optB86b-vdW gives CrFe2Ni5 [I4/mmm] (remark: doubtful) a calculated energy band gap of 0.00 eV.
TASK predicts that triclinic C16 Cl8 N2 [P-1] has an average electron effective mass of 4.51 m0.
DD-RSH-CAM predicts that Ruddlesden–Popper K2SrTa2O7 (under uniaxial strain of -3% in the [110] direction) has a calculated energy band gap of 5.17 eV. Measurements on K2SrTa2O7 (I4/mmm) find an optical gap of 3.8 eV (roughly, at an unstated temperature, by diffuse reflectance, on a powder).
r2SCAN predicts that MnFe2Ni5 [Cmmm] has an average DOS within approximately ±0.2 eV of the Fermi level of 0.634 states/eV per atom, a spin polarization around the Fermi energy of -59.89 % and a maximum spin magnetic moment on a single atom of 3.594 μB.
SevenNet-0 (machine-learned potential) gives triclinic Ag1 Al2 Cu1 Te4 [P1] (biaxially strained by +2% in the (001) plane) an E_strained − E_unstrained of 4.541 meV atom⁻¹ and an average in-plane normal stress (+ tensile, − compressive) of 1.225 GPa.
rev-vdW-DF2 gives trigonal germanium disulphide [P3121] a volume of 22.8 A^3/atom. Experimentally, GeS2 (I-42d) has a volume of 22.88 Å³/atom (diffraction).
GW (G0W0 from PBE) gives half-Heusler YNiBi [F-43m] (-1% biaxial strain in the (001) plane) a calculated energy band gap of 0.62 eV.
LDA predicts that orthorhombic Ba1 Co2 Si1 [Pmmn] has a calculated energy band gap of 0.00 eV.
r2SCAN predicts that In2Hf3N4 [P-3m1] has a crystal density of 11.20 g/cc, a ⟨dNN⟩ of 2.279 Å, an a of 3.241 Å, a c lattice constant of 13.38 Å and an In-site bond length averaged over the 6 nearest neighbours of 2.336 Å.
r2SCAN+D3(BJ) gives hexagonal ruthenium triiodide [P63/mcm] (applied [0001]–[1-100] shear of +1.5%) an average DOS within approximately ±0.2 eV of the Fermi level of 0.965 states/eV per atom, an E_strained − E_unstrained of 0.110 meV atom⁻¹ and a shear component of the stress tensor of 0.075 GPa.
MN15 gives orthorhombic magnesium silicon nitride (at 4 GPa) a photon energy at which the absorption coefficient reaches 10 μm⁻¹ of 8.484 eV, a R at 589 nm of 9.049 %, a refractive index at 589 nm of 1.861, an Im(ñ) at 589 nm of 0.000, a refractive index at 193 nm of 2.090 and an Im(ñ) at 193 nm of 0.000.
optB88-vdW predicts that HfMoSe4 [Cm] (remark: doubtful: it includes the strain energy of another functional's geometry) has an enthalpy of formation of -0.87 eV per atom.
BLYP gives orthorhombic Co2 Ni1 Pd1 Pt4 [Amm2] an average DOS within approximately ±0.2 eV of the Fermi level of 1.339 states/eV per atom, a spin polarization around the Fermi energy of -56.86 % and a maximum spin magnetic moment on a single atom of 1.917 μB.
OFR2 predicts that aluminium has an average DOS within approximately ±0.2 eV of the Fermi level of 0.394 states/eV per atom, an average vF of 14.13 10⁵ m/s and a relative energy vs. the Pm-3n polymorph of -91.44 meV atom⁻¹.
MACE-MPA-0 (machine-learned potential) predicts that orthorhombic Cr2 Nb1 O8 Ti1 [C222] has a volume of 12.0 A^3/atom.
PBE0 gives hexagonal KCdCO3H [P-6m2] (in the unit cell of KCdCO3F) a calculated smallest direct gap of 3.797 eV.